DFT results

Within MACE-MPA-0 (machine-learned potential), Zr4AlC2Sb (space group P-6m2) is found to have an elastic constant C44 of 88.33 GPa, a Poisson's ratio (Hill average) of 0.278, a longitudinal speed of sound in a polycrystal of 6.306 km/s, a transverse speed of sound in a polycrystal of 3.497 km/s and an elastic Debye temperature of 446.3 K.
Zn4HgS3Te2 (space group #44) was studied in AM05, where its formation energy equals -0.47 eV/atom.
Zr2NbCo2 (space group Immm) was studied in PBEsol, where its formation energy equals -0.27 eV/atom.
Ca4As2HBr (space group R-3m) was studied in rev-vdW-DF2, where its mean electron effective mass equals 0.63 m_e.
Within LDA, omega-Ti (+1.5% uniaxial strain along [0001]) is found to have a volume of 16.1 Å³/atom. In the lab, unstrained Ti (P63/mmc) shows a volume of 17.64 Å³/atom (diffraction).
Within r2SCAN, MgO (space group #136) (-1% uniaxial strain along [110]) is found to have an energy relative to the unstrained cell of 0.614 meV/atom and a uniaxial stress, positive in tension of -1.441 GPa.
Within mBEEF, Pb3S2Br2 (space group C2/m) is found to have a formation energy of -0.79 eV/atom.
Within PBEsol, Al4PAs2Sb (space group Pmm2) is found to have a hole mass (harmonic mean over directions) of 0.344 m_e, a shear modulus (Hill average) of 37.55 GPa, a Young's modulus (Hill average) of 95.48 GPa, a Poisson's ratio (Hill average) of 0.272 and a Vickers hardness (empirical estimate) of 5.670 GPa.
Within SG4, rutile GeO2 (space group P42/mnm) (+2% uniaxial strain along [001]) is found to have an energy relative to the unstrained cell of 4.476 meV/atom and a uniaxial stress, positive in tension of 7.662 GPa.
Within PET-OMAD-S (machine-learned potential), GaCs2Cl5 (space group #107) is found to have a shear modulus (Hill average) of 4.97 GPa, a Young's modulus (Hill average) of 12.94 GPa, an elastic constant C11 of 15.75 GPa, an elastic constant C12 of 6.65 GPa, an elastic constant C13 of 9.03 GPa and an elastic constant C33 of 17.31 GPa.
Within LDA+U, Al2CuAgO4 (space group #187) (-3.6% biaxial strain in the (0001) plane) is found to have a calculated smallest direct gap of 2.935 eV.
Sc2CsRbSe4 (space group #187) was studied in MN12-SX, where its calculated band gap equals 2.33 eV.
Within PET-OMat-S (machine-learned potential), Sn4VTa3 (space group #38) is found to have a bulk modulus of 92 GPa.
ZnSrAs (space group #12) (on the lattice of SrZnP) was studied in DD-PBE0, where its calculated band gap equals 0.80 eV.
Within r2SCAN+D3(BJ)-ATM, CaSr3S3O (space group #38) is found to have a mean electronic relative permittivity of 4.203 and a long-wavelength refractive index (mean over directions) of 2.050.
Pd3Co (space group #123) (+2% biaxial strain in the (001) plane) was studied in PBEsol+SOC, where its density of states within about 0.2 eV of the Fermi level equals 1.121 states/eV per atom, its largest spin moment on one atom equals 2.045 μB and its largest orbital moment on one atom, in size equals 0.103 μB. In experiments on unstrained Pd3Co (phase not stated), the ordered moment is 2 μB (for Co, neutron diffraction).
Within SCAN0, La2MgSiO6 (space group #148) is found to have a calculated smallest direct gap of 6.747 eV.
Within HISS, MnRu2Bi (space group Fm-3m) (remark: without LO-TO splitting) is found to have a highest zone-center phonon frequency of 227 cm-1.
Within HSE06, ZnRhPt2 (space group #25) is found to have a calculated band gap of 0.00 eV.
SrAlInSnO6 (space group R3) was studied in PBEsol, where its static dielectric constant equals 9.7.
Within PBEsol+D3, Ga5InSb6 (space group #146) is found to have a volume of 29.0 Å³/atom.
Al2CuZnPt4 (space group #65) was studied in HSE06, where its volume equals 14.0 Å³/atom.
Within PBEsol, Sn7Se5Te2 (space group R-3m) (+6.75% shear strain between [11-20] and [0001]) (remark: without LO-TO splitting) is found to have a highest zone-center phonon frequency of 163 cm-1.
Within RS-DDH, Zn2Cd2CaTe5 (space group #160) (-1.5% uniaxial strain along [0001]) is found to have a calculated smallest direct gap of 1.642 eV.